Calculated properties

Crystal & Space group & Functional & Remark & Maximum zone-center phonon frequency (no LO-TO splitting) [cm-1] & measured \\
\hline
ZrTi5N6 & C2/m & PET-OMAD-S (machine-learned potential) & without LO-TO splitting & 618 & - \\
orthorhombic BaF2 & Pnma & DFT (PBEsol) & without LO-TO splitting & 335 & BaF2 (fluorite, Fm-3m): highest zone-centre phonon = 240.9 cm⁻¹ (single crystal, 300 K, Raman spectroscopy) \\